DFT results

Within r2SCAN+rVV10, EuTiW17S35 [P3m1] (remark: the magnetic order is undecided) is found to have a maximum local magnetic moment of 6.68 μB, a μ_0M of 0.08 T and a ferromagnetic stabilization energy relative to the lowest competing magnetic order of 0.0 meV per magnetic atom. Within r2SCANh, triclinic Bi5O36PbPtSc5Sr12 [P1, #1] is found to have a heat of formation of -2.53 eV per atom. Within DFT (r2SCAN), monoclinic C9F6NaSc8TaW3 [Cm, #8] is found to have a heat of formation of -1.68 eV per atom. Within DFT (r2SCAN), orthorhombic BaN2Zr [Pna2_1, #33] is found to have a cell volume per atom of 20.1 Å³ per atom. Within DFT (r2SCAN), trigonal Li6N6PuZr2 [P-31m, #162] is found to have a calculated density of 5.78 g/cc, a ΔE vs. competing phases of 11 meV per atom and an E_coh of 4.74 eV per atom. Within hybrid DFT (HSE06), antiperovskite Ca3OSn is found to have a cell volume per atom of 22.5 Å³ per atom. When it is measured, the volume is 22.59 Å³/atom (diffraction). Within DFT (r2SCAN), cubic Mg3N4W [I-43m, #217] is found to have a bulk modulus of 182 GPa. Within DFT (r2SCAN), Hf16AgC12S8 [P2/m] is found to have a calculated density of 9.83 g/cc, a ΔE vs. competing phases of 65 meV per atom, an E_coh of 7.17 eV per atom and an electronic DOS g(E_F) of 0.13 per eV per atom. Within DFT (r2SCAN), ReMnIr2 [P4/mmm] is found to have a theoretical bandgap energy of 0.00 eV. triclinic As3InO6 [P-1, #2] was studied in hybrid DFT (HSE06), where its cell volume per atom equals 18.4 Å³ per atom. triclinic Au12C21Si2Ti28 [P-1, #2] was studied in DFT (r2SCAN), where its theoretical bandgap energy equals 0.00 eV. Within DFT (r2SCAN), cubic HfMgO12Si3Sr3 [Ia-3, #206] is found to have a modulus of elasticity in shear of 78 GPa and a Young's modulus of 196 GPa.